Simulation summary

When CsCl-type LiAu (Pm$\bar{3}$m) is calculated with GGA-PBEsol (remark: doubtful), the cell volume per atom is 14 A^3/atom. We ran GGA-PBEsol on SnSi$_3$ (Fmm2) and found that its cell volume per atom is 25 A^3/atom. When Hf$_4$TiSnSi$_2$O$_{16}$ (P$\bar{4}$m2) is calculated with DFT-LDA, the cell volume per atom is 11 A^3/atom. When SnSi4C5 (P3m1) (-0.75% biaxial strain in the (0001) plane) is calculated with GFN1-xTB (tight binding), the cell volume per atom is 12 A^3/atom. We ran GGA-PBE on Ga$_6$AlP$_2$As$_5$ (Cm) (+0.5% [100] uniaxial strain) and found that its cell volume per atom is 23 A^3/atom. As measured, BaRuO3 (R-3m) has a volume of 13.78 Å³/atom (diffraction). When cubic BaRuO$_3$ is calculated with GGA-PBE, the cell volume per atom is 13 A^3/atom. When Hf1 Nb1 O4 (Pmmn) is calculated with PET-OMAD-S (machine-learned potential), the cell volume per atom is 11 A^3/atom. We ran EAM (force field) on TiMo5 (P4/mmm) (+2% uniaxial strain along [100]) and found that its cell volume per atom is 16 A^3/atom. When InGa$_3$O$_6$ (Cm) (-3% equibiaxial strain in (010)) is calculated with GFN1-xTB (tight binding), the cell volume per atom is 11 A^3/atom. We ran PBE+D3(BJ) on CuSnO$_2$ (P4mm) and found that its cell volume per atom is 15 A^3/atom. We ran MACE-MPA-0 (machine-learned potential) on Pd$_3$AuBiSn (P3m1) and found that its cell volume per atom is 19 A^3/atom. When titanite-type MnSi$_2$O$_5$ (ISPIN = 1) is calculated with GGA-PBEsol, the cell volume per atom is 10 A^3/atom.